Relaxed structures from a DFT study of Sr on Be's site in BeO (P63mc)

They can include metastable forms and reference structures, such as a clean host or a free molecule. Learned potentials proposed many of the starting structures, and made any amorphous part.

A periodic cell (Be111O112Sr, charge -2), relaxed in r2SCAN with forces of up to 0.20 eV/Å left:
224
Lattice="-1.3454 11.6517 -4.3705 -9.4179 6.991 4.3705 9.4179 -2.3303 8.741" pbc="T T T"
O -1.342 8.564 -2.721
O -2.695 10.881 -2.708
O 0.005 10.894 -2.726
O -4.037 13.192 -2.691
Be -1.347 10.115 -2.193
Be -2.729 12.41 -2.048
O 0.036 3.656 -0.633
O -1.404 5.569 -0.529
O -2.699 7.814 -0.533
O 0.003 7.808 -0.531
O -4.042 10.1 -0.529
O -1.347 10.115 -0.527
O 1.344 10.103 -0.535
O -5.388 12.421 -0.522
O -6.704 14.727 -0.524
O -2.746 12.396 -0.426
Sr -0.007 1.568 -0.045
Be -1.364 4.026 -0.006
Be -2.722 6.267 0.002
Be 0.006 6.253 -0.015
Be -4.037 8.558 -0.001
Be -1.343 8.562 0
Be 1.357 8.559 0.001
Be -5.387 10.873 0.012
Be -2.702 10.859 0.042
Be 0.007 10.861 0.038
Be -6.728 13.188 0.014
Be -4.058 13.204 0.045
Be -8.042 15.485 0.009
Be -5.368 15.524 0.003
Be -9.305 17.781 -0.04
O -4 8.55 1.65
O -6.625 8.556 1.597
O -7.974 10.933 1.609
O 2.642 10.876 1.645
O -5.376 15.543 1.647
O -4.043 3.886 1.68
O -1.33 3.893 1.683
O 1.344 3.886 1.666
O -5.363 6.208 1.655
O -2.69 6.226 1.665
O 0.005 6.22 1.653
O 2.698 6.217 1.665
O -1.334 8.548 1.656
O 1.345 8.545 1.654
O 4.02 8.531 1.657
O -5.349 10.885 1.659
O -2.685 10.866 1.681
O -0.014 10.863 1.675
O -9.408 13.24 1.654
O -6.705 13.231 1.654
O -4.041 13.217 1.681
O -1.349 13.206 1.663
O -8.062 15.54 1.66
O -0.013 1.56 2.144
Be -2.685 3.104 2.182
Be 2.683 3.096 2.183
Be -4.025 5.433 2.194
Be -1.341 5.448 2.195
Be 1.351 5.442 2.19
Be 4.035 5.423 2.189
Be -5.332 7.768 2.18
Be -2.672 7.773 2.193
Be 0.008 7.769 2.186
Be 2.693 7.766 2.193
Be -6.742 10.11 2.158
Be -4.032 10.1 2.197
Be -1.347 10.095 2.206
Be 1.333 10.102 2.197
Be 3.99 10.094 2.175
Be -8.064 12.419 2.18
Be -5.384 12.433 2.199
Be -2.689 12.435 2.194
Be -0.004 12.432 2.192
Be -9.41 14.773 2.187
Be -6.715 14.766 2.194
Be -4.039 14.769 2.21
Be -8.066 17.094 2.186
Be 1.369 0.765 2.312
Be 0.001 3.149 2.325
O -7.635 7.517 3.657
O 6.275 9.803 3.732
O 4.041 0.776 3.833
O 2.682 3.089 3.844
O 5.383 3.111 3.832
O -6.646 5.328 3.836
O -4.002 5.426 3.844
O -1.339 5.448 3.848
O 1.346 5.442 3.843
O 4.014 5.394 3.838
O 5.299 7.639 3.838
O -5.243 7.759 3.836
O -2.649 7.773 3.844
O 0.004 7.766 3.838
O 2.664 7.754 3.842
O -6.732 10.085 3.835
O -4.027 10.102 3.845
O 1.305 10.095 3.846
O 3.899 10.091 3.84
O -5.372 12.429 3.847
O -2.687 12.432 3.842
O -0.007 12.427 3.843
O -7.996 12.572 3.844
O -6.703 14.8 3.843
O -4.044 14.76 3.838
O 1.395 0.745 3.933
O -2.677 3.1 3.852
O 0.002 3.17 3.945
O -1.353 10.096 3.85
Be 6.612 8.437 4.335
Be -6.596 8.492 4.334
Be -8.033 11.035 4.342
Be 4.037 -0.769 4.375
Be 2.715 1.545 4.416
Be -0.001 1.553 4.362
Be 5.395 1.551 4.427
Be -1.353 3.905 4.415
Be 1.361 3.897 4.41
Be 4.032 3.86 4.378
Be -5.341 6.195 4.361
Be -2.673 6.22 4.382
Be 0.005 6.217 4.383
Be 2.69 6.207 4.371
Be 5.352 6.157 4.373
Be -1.325 8.545 4.386
Be 1.337 8.545 4.379
Be 4.01 8.528 4.355
Be -3.976 8.551 4.384
Be 5.254 10.828 4.361
Be -5.384 10.869 4.371
Be -2.693 10.884 4.378
Be -0.015 10.879 4.378
Be 2.636 10.882 4.378
Be -4.031 13.21 4.382
Be -1.344 13.211 4.381
Be 1.345 13.199 4.37
Be -6.686 13.264 4.381
Be -2.685 15.536 4.411
Be -5.367 15.559 4.381
O 6.575 -0.801 5.931
O 2.677 1.558 6.047
O 5.298 1.605 6.011
O -1.354 3.897 6.048
O 1.358 3.889 6.039
O 4.024 3.899 6.021
O 6.708 3.931 6.015
O -5.379 6.218 6.012
O -2.684 6.221 6.026
O 0.006 6.214 6.027
O 2.697 6.22 6.015
O 5.375 6.217 6.026
O -6.737 8.53 6.016
O -4.026 8.547 6.026
O -1.335 8.546 6.027
O 1.344 8.544 6.025
O 4.035 8.546 6.017
O -5.39 10.859 6.021
O -2.695 10.871 6.019
O 0.001 10.87 6.021
O 2.684 10.869 6.034
O -4.049 13.169 6.02
O -1.334 13.173 6.027
O 1.36 13.174 6.021
O -2.689 15.418 5.979
Be 5.381 3.086 6.548
Be 8.058 3.161 6.544
Be -4.019 14.757 6.547
Be -1.361 14.767 6.526
Be 4.061 0.793 6.56
Be 0.001 3.109 6.561
Be 2.704 3.105 6.564
Be -4.034 5.44 6.551
Be -1.339 5.445 6.59
Be 1.358 5.438 6.56
Be 4.039 5.433 6.553
Be 6.72 5.456 6.554
Be -5.372 7.768 6.564
Be -2.685 7.774 6.571
Be 0.006 7.764 6.582
Be 2.692 7.77 6.554
Be 5.375 7.768 6.556
Be -4.035 10.095 6.566
Be -1.345 10.105 6.555
Be 1.34 10.095 6.568
Be 4.028 10.091 6.566
Be -2.691 12.428 6.555
Be 0.004 12.42 6.558
Be 2.698 12.414 6.568
Be 7.097 0.572 6.727
O 4.018 0.778 8.223
O 0.01 3.099 8.191
O 2.708 3.097 8.203
O 5.373 3.128 8.217
O -4.05 5.441 8.177
O -1.336 5.444 8.219
O 1.384 5.422 8.18
O 4.053 5.437 8.195
O -2.691 7.778 8.189
O 0.006 7.763 8.215
O 2.703 7.769 8.186
O -1.345 10.124 8.179
O 1.341 10.107 8.202
O -2.689 12.427 8.207
O 0.006 12.425 8.211
O -1.333 14.774 8.205
O 6.681 0.811 8.318
Be 5.361 1.57 8.748
Be 1.357 3.86 8.72
Be 4.041 3.886 8.738
Be -2.71 6.224 8.731
Be 2.718 6.223 8.719
Be -1.354 8.57 8.73
Be -2.692 10.877 8.743
Be -0.003 10.873 8.747
Be -1.341 13.212 8.734
Be 0.044 6.191 8.772
Be 1.348 8.545 8.777
O 1.391 3.793 10.34
O -1.392 8.7 10.302
O 0.19 6.102 10.357
Be 1.505 5.346 10.828
Be 2.719 3.065 10.92
Be -1.423 5.823 11.026
Be -0.359 7.664 11.027

A periodic cell (Be111O112Sr, charge -1, atomic moments summing to 0.6 μB), relaxed in r2SCAN with forces of up to 0.20 eV/Å left:
224
Lattice="-1.3454 11.6517 -4.3705 -9.4179 6.991 4.3705 9.4179 -2.3303 8.741" pbc="T T T"
O -1.343 8.561 -2.721
O -2.696 10.882 -2.71
O 0.006 10.893 -2.725
O -4.032 13.193 -2.703
Be -1.344 10.114 -2.19
Be -2.724 12.412 -2.046
O 0.028 3.655 -0.65
O -1.402 5.565 -0.533
O -2.7 7.808 -0.532
O 0.003 7.808 -0.534
O -4.045 10.099 -0.528
O -1.346 10.118 -0.525
O 1.348 10.103 -0.535
O -5.386 12.423 -0.525
O -6.704 14.73 -0.528
O -2.743 12.4 -0.427
Sr -0.035 1.579 -0.06
Be -1.365 4.03 -0.015
Be -2.72 6.267 0.006
Be 0.005 6.261 -0.011
Be -4.038 8.556 0
Be -1.345 8.565 0
Be 1.357 8.559 0.001
Be -5.385 10.875 0.007
Be -2.703 10.861 0.041
Be 0.01 10.863 0.038
Be -6.725 13.191 0.006
Be -4.056 13.205 0.044
Be -8.043 15.488 0.008
Be -5.366 15.524 0.001
Be -9.308 17.787 -0.033
O -6.647 8.558 1.599
O -4.009 8.551 1.65
O -8.049 10.897 1.62
O 2.657 10.875 1.645
O -5.376 15.539 1.648
O -4.034 3.883 1.671
O -1.331 3.89 1.667
O 1.342 3.886 1.663
O -5.367 6.208 1.656
O -2.688 6.225 1.664
O 0.005 6.221 1.652
O 2.703 6.219 1.665
O -1.337 8.548 1.655
O 1.347 8.546 1.654
O 4.027 8.538 1.656
O -5.371 10.883 1.658
O -2.689 10.865 1.68
O -0.008 10.864 1.677
O -9.413 13.23 1.653
O -6.713 13.218 1.65
O -4.042 13.216 1.681
O -1.343 13.207 1.665
O -8.062 15.537 1.659
O -0.008 1.562 2.139
Be -2.681 3.103 2.185
Be 2.685 3.099 2.185
Be -4.024 5.434 2.192
Be -1.34 5.447 2.193
Be 1.352 5.446 2.192
Be 4.038 5.426 2.189
Be -5.338 7.768 2.18
Be -2.675 7.774 2.192
Be 0.006 7.772 2.186
Be 2.69 7.767 2.193
Be -6.741 10.103 2.163
Be -4.037 10.099 2.196
Be -1.347 10.095 2.205
Be 1.334 10.099 2.197
Be 3.992 10.093 2.177
Be -8.065 12.437 2.184
Be -5.383 12.432 2.199
Be -2.687 12.432 2.192
Be 0.002 12.431 2.191
Be -9.412 14.775 2.186
Be -6.716 14.765 2.192
Be -4.037 14.767 2.206
Be -8.064 17.094 2.185
Be 1.371 0.767 2.311
Be 0.001 3.149 2.326
O -7.651 7.529 3.662
O 6.267 9.804 3.719
O 4.052 0.779 3.841
O -2.675 3.1 3.85
O 2.685 3.091 3.845
O 5.386 3.102 3.84
O -6.65 5.335 3.836
O -4.003 5.425 3.841
O -1.337 5.446 3.844
O 1.348 5.439 3.843
O 4.017 5.394 3.839
O 5.301 7.642 3.835
O -5.253 7.76 3.834
O -2.652 7.772 3.842
O 0.004 7.767 3.837
O 2.666 7.754 3.84
O -6.742 10.09 3.832
O -4.033 10.103 3.844
O -1.353 10.098 3.849
O 1.306 10.096 3.845
O 3.898 10.091 3.835
O -5.372 12.432 3.847
O -2.686 12.431 3.842
O -0.002 12.43 3.843
O -8.001 12.568 3.84
O -6.703 14.796 3.841
O -4.038 14.763 3.843
O 1.401 0.748 3.933
O 0.004 3.171 3.944
Be -6.601 8.494 4.339
Be 4.038 -0.772 4.37
Be 2.719 1.547 4.412
Be 5.404 1.547 4.403
Be 0.004 1.555 4.362
Be -1.352 3.905 4.414
Be 1.363 3.897 4.412
Be 4.034 3.858 4.376
Be -5.341 6.196 4.362
Be -2.672 6.219 4.375
Be 0.007 6.217 4.379
Be 2.69 6.205 4.372
Be 5.354 6.156 4.375
Be 6.608 8.435 4.353
Be -3.98 8.55 4.379
Be -1.328 8.546 4.38
Be 1.337 8.543 4.375
Be 4.005 8.525 4.359
Be 5.246 10.824 4.356
Be -5.384 10.872 4.371
Be -2.694 10.882 4.375
Be -0.015 10.88 4.376
Be 2.633 10.878 4.382
Be -8.035 11.038 4.356
Be -4.028 13.207 4.375
Be -1.343 13.21 4.374
Be 1.349 13.201 4.371
Be -6.686 13.262 4.382
Be -5.37 15.556 4.376
O 6.623 -0.794 5.938
O 2.703 1.556 6.047
O 5.391 1.551 6.039
O -1.352 3.896 6.049
O 1.365 3.888 6.045
O 4.04 3.878 6.023
O 6.716 3.917 6.015
O -5.375 6.218 6.015
O -2.683 6.22 6.021
O 0.009 6.214 6.024
O 2.697 6.214 6.019
O 5.377 6.211 6.027
O -6.733 8.534 6.018
O -4.024 8.549 6.024
O -1.335 8.547 6.023
O 1.344 8.544 6.023
O 4.035 8.545 6.017
O -5.386 10.863 6.021
O -2.695 10.875 6.02
O -0.002 10.876 6.021
O 2.683 10.869 6.033
O -4.04 13.188 6.017
O -1.344 13.195 6.024
O 1.358 13.18 6.019
O -2.692 15.508 5.99
Be 8.06 3.155 6.545
Be -4.032 5.439 6.548
Be -1.351 14.771 6.532
Be 6.89 0.687 6.612
Be 4.063 0.779 6.565
Be 0.004 3.108 6.558
Be 2.708 3.103 6.569
Be 5.394 3.089 6.556
Be -1.337 5.447 6.576
Be 1.357 5.438 6.564
Be 4.042 5.428 6.555
Be 6.723 5.454 6.556
Be -5.369 7.769 6.562
Be -2.683 7.773 6.558
Be 0.005 7.764 6.569
Be 2.692 7.769 6.552
Be 5.373 7.765 6.559
Be -4.033 10.094 6.564
Be -1.345 10.106 6.551
Be 1.339 10.096 6.564
Be 4.029 10.093 6.564
Be -2.691 12.429 6.556
Be 0.002 12.427 6.557
Be 2.698 12.416 6.564
Be -4.034 14.752 6.552
O 4.028 0.776 8.219
O 0.005 3.103 8.196
O 2.706 3.1 8.206
O 5.378 3.117 8.216
O -4.043 5.44 8.181
O -1.334 5.445 8.214
O 1.371 5.429 8.194
O 4.051 5.431 8.197
O -2.686 7.775 8.185
O 0.006 7.764 8.21
O 2.698 7.771 8.19
O -1.345 10.118 8.183
O 1.341 10.102 8.205
O -2.689 12.425 8.206
O 0.004 12.427 8.209
O -1.341 14.78 8.201
O 6.71 0.79 8.27
Be 1.356 3.864 8.719
Be 4.041 3.882 8.742
Be -2.706 6.222 8.711
Be 2.716 6.22 8.717
Be 1.348 8.545 8.749
Be -1.35 8.566 8.712
Be -2.689 10.878 8.74
Be -0.003 10.876 8.742
Be -1.342 13.212 8.736
Be 5.374 1.56 8.753
Be -1.339 3.887 8.75
Be 0.033 6.201 8.768
O 1.379 3.813 10.341
O -1.377 8.649 10.309
O 0.126 6.146 10.389
Be 1.486 5.36 10.838
Be 2.716 3.07 10.922
Be -1.451 5.537 10.933
Be -0.136 7.814 10.935

A periodic cell (Be51O52Sr), relaxed in HSE06 with forces of up to 0.17 eV/Å left:
104
Lattice="6.7271 6.991 0 -2.6908 9.3213 0 4.0363 2.3303 8.741" pbc="T T T"
Sr 0.018 1.553 0.037
O 1.33 3.871 1.642
O -0.002 6.211 1.641
O 2.698 6.217 1.648
O 5.371 6.232 1.645
O 1.34 8.548 1.64
O 4.053 8.54 1.638
O -1.349 8.568 1.635
O -0.015 10.86 1.643
O 2.71 10.878 1.649
O 5.402 10.873 1.639
O 4.024 13.221 1.649
O 4.025 3.867 1.652
Be 2.68 3.097 2.187
Be 1.345 5.443 2.173
Be 4.028 5.425 2.188
Be 0.002 7.766 2.177
Be 2.687 7.772 2.175
O 6.724 8.545 2.177
Be 1.356 10.094 2.173
Be 4.054 10.095 2.176
Be 2.687 12.431 2.189
Be 5.38 12.438 2.175
Be 4.033 14.776 2.173
Be 5.339 7.749 2.33
Be -1.31 10.073 2.332
Be 6.724 10.144 2.33
O 2.687 3.101 3.848
O 1.348 5.447 3.809
O 4.032 5.42 3.843
O -0.001 7.758 3.823
O 2.681 7.779 3.817
O 1.355 10.093 3.809
O 4.05 10.094 3.823
O 2.686 12.43 3.841
O 5.379 12.436 3.816
O 4.039 14.771 3.814
O 5.316 7.736 3.929
O 8.129 7.724 3.929
O 6.721 10.171 3.928
Be 2.68 6.229 4.34
Be 6.727 8.548 4.337
Be 2.697 10.857 4.338
Be 4.047 13.219 4.338
Be 1.346 3.915 4.382
Be 4.031 3.876 4.396
Be 5.383 6.199 4.382
Be 1.337 8.544 4.356
Be 4.011 8.546 4.398
Be 0.023 10.857 4.382
Be 5.366 10.9 4.397
Be 6.731 13.204 4.356
Be 5.392 15.509 4.399
O 2.665 6.248 5.964
O 5.419 6.22 5.992
O 4.027 8.541 6.03
O 1.332 8.551 6.005
O 6.736 8.555 6.015
O 2.691 10.833 5.963
O 5.358 10.888 6.029
O 8.052 10.907 5.993
O 4.076 13.216 5.962
O 6.74 13.211 6.005
O 5.382 15.508 6.032
O 6.731 17.833 5.992
O 4.038 3.882 6.104
Be 4.034 5.555 6.494
Be 8.059 7.744 6.542
Be 2.672 7.792 6.549
Be 5.398 7.783 6.542
Be 9.32 10.042 6.502
Be 1.342 10.101 6.533
Be 6.709 10.105 6.542
Be 2.797 12.367 6.48
Be 5.408 12.434 6.548
Be 8.083 12.44 6.533
Be 4.037 14.741 6.54
Be 4.036 10.084 6.556
Be 6.73 14.756 6.554
O 4.032 5.894 8.039
O 9.025 9.872 8.047
O 3.098 12.195 8.027
O 6.693 5.389 8.201
O 8.015 7.668 8.202
O 5.427 7.831 8.198
O 2.63 7.867 8.201
O 4.07 10.025 8.201
O 6.65 10.104 8.196
O 5.501 12.432 8.202
O 8.129 12.426 8.196
O 6.729 14.759 8.209
O 8.055 17.141 8.197
Be 5.405 6.326 8.706
Be 4.048 8.533 8.728
Be 9.307 8.467 8.71
Be 6.731 8.561 8.728
Be 2.778 10.797 8.706
Be 7.964 10.843 8.705
Be 5.368 10.869 8.727
Be 4.162 13.148 8.708
Be 6.788 13.21 8.739
Be 9.404 13.339 8.709
Be 5.354 15.485 8.739
Be 8.042 15.585 8.739

A periodic cell (Be51O52Sr, charge -1, net moment 1 μB), relaxed in HSE06 with forces of up to 0.25 eV/Å left:
104
Lattice="6.7271 6.991 0 -2.6908 9.3213 0 4.0363 2.3303 8.741" pbc="T T T"
Be 2.733 10.887 0.01
O 0.001 6.213 1.641
O 2.7 6.223 1.648
O 1.334 8.55 1.643
O 4.044 8.541 1.65
O -1.35 8.56 1.639
O -0.018 10.86 1.641
O 4.03 13.221 1.648
O 1.341 3.881 1.651
O 4.026 3.864 1.652
O 5.37 6.215 1.657
O 2.695 10.879 1.66
O 5.395 10.884 1.652
O 6.713 8.544 2.108
Be 2.682 3.095 2.187
Be 1.348 5.445 2.176
Be 4.029 5.423 2.191
Be -0.002 7.767 2.181
Be 2.686 7.778 2.175
Be 1.343 10.098 2.179
Be 4.049 10.097 2.174
Be 2.693 12.428 2.182
Be 5.386 12.439 2.182
Be 4.031 14.773 2.18
Be 5.345 7.747 2.311
Be -1.33 10.082 2.303
Be 6.72 10.131 2.303
O 2.69 3.101 3.833
O 1.352 5.447 3.806
O 4.032 5.416 3.832
O 0.002 7.759 3.828
O 2.68 7.79 3.808
O 1.349 10.098 3.813
O 4.053 10.088 3.82
O 2.715 12.417 3.812
O 5.395 12.435 3.82
O 4.042 14.767 3.82
O 5.325 7.732 3.919
O 8.117 7.733 3.914
O 6.714 10.151 3.902
Be 2.685 6.236 4.332
Be 2.702 10.853 4.335
Be 4.062 13.214 4.341
Be 1.339 3.903 4.365
Be 4.062 3.858 4.384
Be 5.371 6.189 4.403
Be 4.018 8.541 4.394
Be 6.723 8.541 4.353
Be 1.335 8.551 4.362
Be 0.014 10.874 4.4
Be 5.371 10.894 4.391
Be 6.749 13.2 4.388
Be 5.391 15.515 4.4
O 2.665 6.316 5.928
O 4.158 3.807 6.002
O 5.401 6.201 6.004
O 4.035 8.544 6.027
O 6.725 8.54 6.016
O 9.417 8.535 6.001
O 1.324 8.568 6.005
O 2.708 10.81 5.957
O 5.356 10.882 6.024
O 7.992 10.872 5.954
O 4.112 13.21 5.959
O 6.765 13.203 6.02
O 5.384 15.512 6.029
Be 2.669 7.811 6.542
Be 5.389 7.752 6.547
Be 8.072 7.757 6.545
Be 1.328 10.123 6.529
Be 6.697 10.093 6.537
Be 2.829 12.349 6.454
Be 5.443 12.438 6.547
Be 4.025 14.74 6.535
Be 3.902 5.484 6.56
Be 4.041 10.078 6.554
Be 9.32 10.188 6.562
Be 8.247 12.349 6.607
Be 6.735 14.739 6.552
O 3.092 12.193 8.022
O 4.058 5.981 8.089
O 8.974 9.814 8.094
O 6.689 5.386 8.202
O 8.007 7.645 8.207
O 2.619 7.883 8.2
O 5.449 7.86 8.203
O 4.063 10.026 8.203
O 6.633 10.121 8.197
O 5.489 12.437 8.207
O 6.723 14.764 8.213
O 8.05 17.142 8.199
O 8.094 12.452 8.264
Sr 4.009 3.903 8.676
Be 5.42 6.352 8.72
Be 9.298 8.444 8.724
Be 4.051 8.532 8.724
Be 6.746 8.577 8.726
Be 2.769 10.805 8.704
Be 7.96 10.846 8.716
Be 5.356 10.877 8.727
Be 4.143 13.146 8.704
Be 9.4 13.351 8.722
Be 5.347 15.474 8.736
Be 8.037 15.59 8.737

A periodic cell (Be51O52Sr, charge -2), relaxed in HSE06 with forces of up to 0.21 eV/Å left:
104
Lattice="6.7271 6.991 0 -2.6908 9.3213 0 4.0363 2.3303 8.741" pbc="T T T"
Be 2.725 10.896 0.001
O 0 6.214 1.637
O 2.7 6.225 1.649
O -1.353 8.56 1.634
O 1.331 8.551 1.637
O -0.026 10.861 1.638
O 4.029 13.221 1.641
O 1.342 3.883 1.655
O 4.022 3.865 1.65
O 5.368 6.212 1.658
O 4.04 8.54 1.659
O 2.684 10.882 1.66
O 5.394 10.889 1.663
O 6.706 8.545 2.104
Be 2.679 3.097 2.194
Be 1.347 5.446 2.181
Be 4.029 5.424 2.197
Be -0.004 7.769 2.179
Be 2.684 7.78 2.175
Be 1.337 10.1 2.178
Be 4.042 10.099 2.17
Be 2.692 12.427 2.175
Be 5.384 12.441 2.183
Be 4.027 14.771 2.179
Be 5.341 7.744 2.311
Be -1.335 10.082 2.305
Be 6.718 10.133 2.303
O 2.684 3.099 3.832
O 4.028 5.415 3.833
O 1.346 5.452 3.803
O 0.001 7.771 3.814
O 2.678 7.794 3.799
O 1.349 10.098 3.805
O 4.051 10.087 3.814
O 2.722 12.411 3.792
O 5.39 12.432 3.809
O 4.042 14.762 3.813
O 5.322 7.733 3.916
O 8.105 7.734 3.907
O 6.708 10.148 3.896
Be 2.677 6.24 4.344
Be 2.7 10.85 4.332
Be 4.061 13.212 4.339
Be 4.07 3.846 4.379
Be 1.33 3.908 4.378
Be 5.367 6.187 4.425
Be 4.016 8.54 4.396
Be 6.719 8.541 4.365
Be 1.333 8.553 4.364
Be 0.008 10.872 4.423
Be 5.369 10.896 4.391
Be 6.74 13.21 4.404
Be 5.387 15.516 4.405
O 2.656 6.357 5.916
O 7.95 10.869 5.945
O 4.216 3.753 5.957
O 5.444 6.22 5.998
O 4.043 8.544 6.026
O 6.723 8.545 6.015
O 1.329 8.564 6.001
O 2.716 10.789 5.951
O 5.348 10.881 6.021
O 4.103 13.204 5.952
O 6.682 13.257 5.983
O 5.376 15.52 6.026
O 6.726 17.79 5.989
Be 2.84 12.331 6.437
Be 5.394 7.733 6.537
Be 2.668 7.811 6.533
Be 8.085 7.765 6.532
Be 1.314 10.118 6.516
Be 4.044 10.072 6.546
Be 6.699 10.095 6.53
Be 5.449 12.453 6.528
Be 4.02 14.743 6.522
Be 6.726 14.736 6.533
Be 2.63 3.479 6.644
Be 3.716 5.355 6.633
Be 8.49 12.215 6.727
O 3.105 12.178 8.012
O 4.069 5.993 8.108
O 8.981 9.809 8.107
O 6.692 5.38 8.203
O 8.005 7.645 8.207
O 2.622 7.883 8.2
O 5.456 7.865 8.203
O 4.069 10.019 8.201
O 6.641 10.124 8.198
O 5.488 12.437 8.202
O 6.72 14.771 8.21
O 8.057 17.138 8.197
O 8.076 12.469 8.309
Sr 4.027 3.903 8.669
Be 5.43 6.356 8.713
Be 9.302 8.44 8.711
Be 4.054 8.525 8.719
Be 6.753 8.581 8.722
Be 2.771 10.798 8.697
Be 7.973 10.848 8.723
Be 5.362 10.88 8.719
Be 4.147 13.142 8.695
Be 9.405 13.349 8.732
Be 5.347 15.475 8.73
Be 8.037 15.59 8.728

A periodic cell (Be51O52Sr, charge +2, net moment 2 μB), relaxed in HSE06 with forces of up to 0.37 eV/Å left:
104
Lattice="6.7271 6.991 0 -2.6908 9.3213 0 4.0363 2.3303 8.741" pbc="T T T"
Sr -0.008 1.681 0.021
Be 1.502 3.992 0.042
Be -0.021 6.225 -0.001
Be 2.72 6.229 -0.001
Be 5.286 11.06 0.008
Be 1.345 13.146 0
O -0.003 6.204 1.64
O 2.688 6.202 1.639
O 5.363 6.218 1.647
O 1.339 8.54 1.637
O 4.048 8.531 1.634
O -1.349 8.555 1.635
O -0.017 10.853 1.645
O 2.714 10.87 1.647
O 5.411 10.865 1.633
O 4.027 13.212 1.646
O 1.336 3.854 1.651
O 4.024 3.856 1.653
Be 2.707 3.081 2.21
Be 4.021 5.402 2.186
Be 1.343 5.459 2.19
Be 0.007 7.754 2.18
Be 2.666 7.766 2.174
O 6.717 8.52 2.195
Be 1.371 10.085 2.175
Be 4.038 10.09 2.185
Be 2.691 12.423 2.191
Be 5.373 12.459 2.192
Be 4.034 14.758 2.174
Be 5.237 7.679 2.303
Be -1.211 10.001 2.316
Be 6.724 10.245 2.348
O 1.345 5.44 3.812
O 4.037 5.427 3.845
O -0.002 7.761 3.821
O 2.687 7.778 3.808
O 1.347 10.094 3.807
O 4.046 10.095 3.818
O 2.686 12.429 3.844
O 5.383 12.425 3.82
O 4.045 14.76 3.81
O 2.694 3.104 3.856
O 8.096 7.745 3.902
O 5.357 7.758 3.892
O 6.726 10.134 3.915
Be 2.674 6.235 4.33
Be 2.689 10.862 4.346
Be 4.046 13.207 4.346
Be 1.363 3.913 4.393
Be 4.041 3.875 4.378
Be 5.407 6.185 4.354
Be 1.334 8.547 4.355
Be 6.736 8.55 4.426
Be 4.001 8.564 4.384
Be 0.032 10.868 4.385
Be 5.351 10.897 4.402
Be 6.728 13.205 4.364
Be 5.387 15.493 4.394
O 5.422 6.229 5.969
O 2.67 6.251 5.963
O 4.03 8.543 6.011
O 9.412 8.518 5.993
O 1.329 8.555 6
O 6.733 8.55 6.034
O 2.688 10.843 5.972
O 5.364 10.88 6.024
O 8.05 10.897 6.001
O 4.072 13.211 5.974
O 6.742 13.206 6.008
O 5.38 15.514 6.023
O 4.037 3.917 6.136
Be 4.041 5.55 6.358
Be 2.662 7.808 6.521
Be 5.386 7.785 6.504
Be 9.322 10.041 6.514
Be 1.34 10.102 6.533
Be 4.033 10.09 6.548
Be 6.704 10.109 6.549
Be 2.795 12.366 6.495
Be 5.41 12.43 6.543
Be 8.08 12.439 6.523
Be 4.049 14.736 6.529
Be 6.731 14.753 6.545
Be 8.068 7.736 6.551
O 4.083 6.024 8.04
O 9.071 9.889 8.077
O 3.034 12.225 8.065
O 6.699 5.385 8.206
O 8.011 7.669 8.208
O 5.37 7.787 8.177
O 2.63 7.867 8.19
O 4.06 10.032 8.196
O 6.647 10.08 8.2
O 5.496 12.418 8.199
O 8.153 12.419 8.196
O 6.731 14.751 8.203
O 8.049 17.127 8.198
Be 9.322 8.463 8.708
Be 2.757 10.8 8.7
Be 7.964 10.83 8.707
Be 5.36 10.863 8.728
Be 4.165 13.13 8.709
Be 6.776 13.207 8.739
Be 8.026 15.589 8.738
